Au$_{6}$NiBi (P4/mmm, tetragonal) was studied in HSE03, where its average volume per atom equals 18.2 Å³/atom.
TaWSn2S8 (P3m1) was studied in r2SCAN+D3(BJ), where its average volume per atom equals 20.5 Å³/atom.
Within PET-MAD-S 1.6 (machine-learned potential), HfNb3Si2Ge2 (Pm) is found to have an average volume per atom of 16.3 Å³/atom.
AgAl$_{7}$ (Fm-3m, cubic) was studied in MACE-MPA-0 (machine-learned potential), where its average volume per atom equals 16.6 Å³/atom.
LuTaSe$_{4}$ (P2/c, monoclinic) (at 0.5 GPa) was studied in GGA-PBEsol, where its average volume per atom equals 23.5 Å³/atom.
AgSnGaF$_{6}$ (P3, trigonal) (+1.5% biaxial strain in the (0001) plane) was studied in r2SCAN+rVV10, where its average volume per atom equals 13.2 Å³/atom.
Within HSE, Y2ZnHfO6 (C2/m) is found to have an average volume per atom of 12.6 Å³/atom.
Within optB88-vdW, C4H9N5 (C2/c) (-0.5% biaxial strain in the (001) plane) is found to have an average volume per atom of 8.4 Å³/atom. In experiments on unstrained C4H9N5 (C2/c), the volume is 8.69 Å³/atom (150 K, diffraction).
Within GGA-PBEsol, La$_{3}$SnN$_{2}$ (I4/mmm, tetragonal) (at 3 GPa) is found to have an average volume per atom of 23.0 Å³/atom.
Sb4Te3 (R-3m) (-1.2% uniaxial strain along [0001]) was studied in r2SCAN+D3(BJ), where its average volume per atom equals 31.8 Å³/atom. In the lab, unstrained Sb4Te3 (R-3m) shows a volume of 31.50 Å³/atom (293 K, diffraction).
Within PET-OMAD-S (machine-learned potential), Hf$_{3}$Nb$_{3}$Pt$_{2}$ (Pmm2, orthorhombic) (-3% uniaxial strain along [010]) is found to have an average volume per atom of 17.7 Å³/atom.
Within PET-OMat-S (machine-learned potential), Mn$_{5}$Co$_{6}$Ge (Immm, orthorhombic) is found to have an average volume per atom of 11.5 Å³/atom.